{"compound": "Mo2S3Te", "system": "2D sheet", "method": "HSE06@PBE", "remark": "doubtful", "E_vac − E_VBM [eV]": 6.1}
{"compound": "MgSnI6", "system": "2D sheet", "method": "PBE+D3", "E_vac − E_VBM [eV]": 6.4}
{"compound": "Ga3Al2P2As3", "space_group": "R3m, No. 160", "system": "(11-20)-oriented surface, film 4.0 angstroms in thickness", "method": "SCAN", "E_vac − E_VBM [eV]": 5.7}
{"compound": "In2SeS", "space_group": "R3m, No. 160", "system": "2D sheet, 3-layer", "method": "PBE+D3(BJ)", "remark": "doubtful", "E_vac − E_VBM [eV]": 5.4}
{"compound": "strontium telluride", "system": "(110) thin film, thickness ≈ 9 Å, Zn substituted for the outermost Sr", "method": "HSE06", "E_vac − E_VBM [eV]": 6.1}
{"compound": "rutile titanium dioxide", "space_group": "P42/mnm, No. 136", "system": "(110)-oriented surface, film 6.5 angstroms in thickness", "method": "PBEsol", "E_vac − E_VBM [eV]": 7.5, "experiment": "ionisation energy 8 eV ((110) face)"}
{"compound": "Y2Ni2BiSb", "space_group": "R3m, No. 160", "system": "(11-20)-oriented surface, film 9.1 angstroms in thickness", "method": "BLYP", "E_vac − E_VBM [eV]": 3.0}
{"compound": "AlGaCl6", "system": "lead incorporated on the gallium sublattice in a sheet, 1 of 4 replaced", "method": "PBE+D3", "E_vac − E_VBM [eV]": 6.7}
{"compound": "barium chloride", "system": "(110) thin film, thickness ≈ 10 Å, Pb substituted for the outermost Ba", "method": "PBE", "E_vac − E_VBM [eV]": 6.8}
{"compound": "tetragonal zirconia", "system": "(100)-oriented surface, film 3.6 angstroms in thickness", "method": "TPSS", "E_vac − E_VBM [eV]": 6.1}
{"compound": "CuPt-ordered Ga2AsSb", "space_group": "R3m, No. 160", "system": "(11-20)-oriented surface, film 6.3 angstroms in thickness", "method": "revPBE", "E_vac − E_VBM [eV]": 4.6}
{"compound": "In2Ga2AlP5", "space_group": "R3m, No. 160", "system": "(11-20)-oriented surface, film 8.0 angstroms in thickness", "method": "r²SCAN", "E_vac − E_VBM [eV]": 5.6}
{"compound": "LiAgF4", "space_group": "P21/c, No. 14", "system": "(001)-oriented surface, film 12.1 angstroms in thickness", "method": "PBE+D3(BJ)", "E_vac − E_VBM [eV]": 8.7}
{"compound": "AlVC2", "space_group": "P63mc, No. 186", "system": "(11-20)-oriented surface, film 6.6 angstroms in thickness", "method": "revPBE", "E_vac − E_VBM [eV]": 4.2}
{"compound": "rhombohedral BiI3", "space_group": "R-3", "system": "sheet, 1 layer", "method": "PBEsol+D3", "E_vac − E_VBM [eV]": 6.5, "experiment": "BiI3 (R-3): ionisation energy 6 eV (film, ultraviolet photoelectron spectroscopy)"}
{"compound": "Al2AsP", "space_group": "P3m1", "system": "(11-20) surface, 7.8 Å film", "method": "LDA", "E_vac − E_VBM [eV]": 5.8}
{"compound": "InGaNSb", "space_group": "P3m1, No. 156", "system": "(11-20)-oriented surface, film 7.7 angstroms in thickness", "method": "PBE", "E_vac − E_VBM [eV]": 4.4}
{"compound": "layered hexagonal AlN", "space_group": "P63/mmc", "system": "(10-10) surface, 8.6 Å film", "method": "PBE+D3(BJ)", "E_vac − E_VBM [eV]": 4.8, "experiment": "AlN (P63mc): ionisation energy 9.5 eV (air-exposed epitaxial film, unchanged after sputter and anneal, synchrotron ARUPS)"}
{"compound": "Si3Ge2Sn", "space_group": "Imm2", "system": "(100) surface, 8.1 Å film, hydrogen-capped", "method": "PBEsol", "E_vac − E_VBM [eV]": 4.5}
{"compound": "Ga5P2As3", "space_group": "R3m, No. 160", "system": "(11-20)-oriented surface, film 6.0 angstroms in thickness", "method": "r²SCAN", "E_vac − E_VBM [eV]": 5.4}
{"compound": "CdZn4S5", "space_group": "I-4m2, No. 119", "system": "(100)-oriented surface, film 7.8 angstroms in thickness", "method": "LDA", "E_vac − E_VBM [eV]": 6.2}
{"compound": "chalcopyrite zinc tin phosphide", "system": "(110)-oriented surface, film 8.0 angstroms in thickness", "method": "PBEsol", "E_vac − E_VBM [eV]": 5.2, "experiment": "ZnSnP2 (I-42d): ionisation energy 5.2 eV"}
{"compound": "cubic gallium phosphide", "system": "(110)-oriented surface, film 9.6 angstroms in thickness", "method": "r²SCAN", "E_vac − E_VBM [eV]": 5.6, "experiment": "ionisation energy 6.01 eV ((110) face)"}
{"compound": "MgCd4Se3Te2", "space_group": "R3m, No. 160", "system": "(11-20)-oriented surface, film 6.6 angstroms in thickness", "method": "WC", "E_vac − E_VBM [eV]": 5.5}
{"compound": "Ga2TeSe", "space_group": "P-3m1, No. 164", "system": "2D sheet, 3-layer", "method": "PBE+D3(BJ)", "remark": "doubtful", "E_vac − E_VBM [eV]": 4.8}
{"compound": "lead bromide", "space_group": "Pnma, No. 62", "system": "2D sheet, 2-layer", "method": "r2SCAN+rVV10", "E_vac − E_VBM [eV]": 7.2}
{"compound": "antimony telluride", "system": "2D sheet", "method": "SCAN", "E_vac − E_VBM [eV]": 5.1}
{"compound": "Na2TaNbO6", "space_group": "R-3, No. 148", "system": "(11-20)-oriented surface, film 8.2 angstroms in thickness", "method": "PBEsol", "E_vac − E_VBM [eV]": 6.5}
{"compound": "SnGeS2", "space_group": "Pmc21, No. 26", "system": "2D sheet, 2-layer", "method": "rev-vdW-DF2", "remark": "doubtful", "E_vac − E_VBM [eV]": 4.4}
{"compound": "GaAl2P3", "space_group": "P3m1", "system": "(11-20) surface, 3.8 Å film", "method": "PBEsol", "E_vac − E_VBM [eV]": 5.8}
{"compound": "Bi2InSbS6", "space_group": "Cm", "system": "sheet, 2 layers", "method": "vdW-DF-cx", "remark": "doubtful", "E_vac − E_VBM [eV]": 6.3}
{"compound": "lanthanum lutetium oxide", "space_group": "P3m1, No. 156", "system": "(11-20)-oriented surface, film 5.6 angstroms in thickness", "method": "PBE", "E_vac − E_VBM [eV]": 4.1}